rev-vdW-DF2 run on 1T-HfS2 in P-3m1, at 6 GPa finished: V/N = 19.7 A^3/atom
AM05 run on ZnCo3Al2 in P4/mmm finished: V/N = 11.2 A^3/atom
GGA-PBEsol run on IrNi3Ta2 in R-3m, rhombohedral finished: V/N = 13.3 A^3/atom
LDA run on 2H-BaNiO3 in P63/mmc finished: V/N = 12.5 A^3/atom [experimental value: volume = 13.20 Å³/atom (diffraction)]